Computed values

Formula & Space group & Case & observed & Method & Remark & Result \\
\hline
hcp Ni & P6$_{3}$/mmc & uniaxial strain ε = +1.6% along [1$\bar{1}$00] & unstrained Ni (Fm-3m): volume = 10.94 Å³/atom (diffraction) & MEAM (force field) & - & volume 11.0 Å³ per atom \\
tetragonal Zr$_{2}$GeSiO$_{8}$ & I$\bar{4}$ & (001) in-plane biaxial strain of -2% & - & rigid-ion Morse (force field) & - & volume 10.0 Å³ per atom \\
Ba2ZrSnO6 & P4/mmm & - & - & DFT-PBE & - & formation energy -2.75 eV per atom \\
monoclinic ordered PbSe$_{0.5}$Te$_{0.5}$ & Pm & (010) in-plane biaxial strain of -1.5% & - & DFT-r2SCAN & - & lattice constant a 7.671 Å; lattice constant b 4.539 Å; lattice constant c 10.91 Å; density 8.143 g/cm³; mean distance to the nearest neighbour 3.106 Å; shortest distance from Se to its first shell of neighbours 3.047 Å \\
tetragonal Fe$_{3}$Mn & P4/mmm & - & - & rSCAN & - & density of states within about 0.2 eV of the Fermi level 0.933 states/eV per atom; mean Fermi velocity 2.939 10⁵ m/s; spin polarisation near the Fermi level -0.39 %; largest spin moment on one atom 2.793 μB \\
trigonal ordered In$_{0.5}$Ga$_{0.5}$As & P3m1 & - & - & DFT-PBEsol & - & lowest optical phonon at the zone centre (negative if imaginary) 43.70 cm⁻¹ \\
orthorhombic Zr$_{2}$LaKO$_{6}$ & Amm2 & - & - & DFT-PBE & - & hole mass (harmonic mean over directions) 1.458 m_e \\
Bh CoPt & P-6m2 & - & CoPt (P4/mmm): formation enthalpy = -25 kJ/mol (thermochemical compilation) & PET-OMat-S (machine-learned potential) & - & formation energy -0.03 eV per atom \\
monoclinic Ru$_{2}$NiPt & C2/m & - & - & PET-OMat-S (machine-learned potential) & without LO-TO splitting & highest zone-center phonon 224 cm⁻¹ \\
trigonal AlInPSb & P3m1 & - & - & DFT (LDA) & - & formation energy -0.16 eV per atom \\
monoclinic GaSc$_{2}$YN$_{4}$ & Cm & under an applied pressure of 4 GPa & - & DFT-PBEsol & - & longest distance from Sc to its first shell of neighbours 2.365 Å; change in volume -2.136 % \\
orthorhombic FeSe$_{2}$ & - & under uniaxial strain of +2.4% in the [010] direction, other dimensions fixed & - & GW (G0W0 from PBE) & doubtful & computed smallest direct gap 0.733 eV \\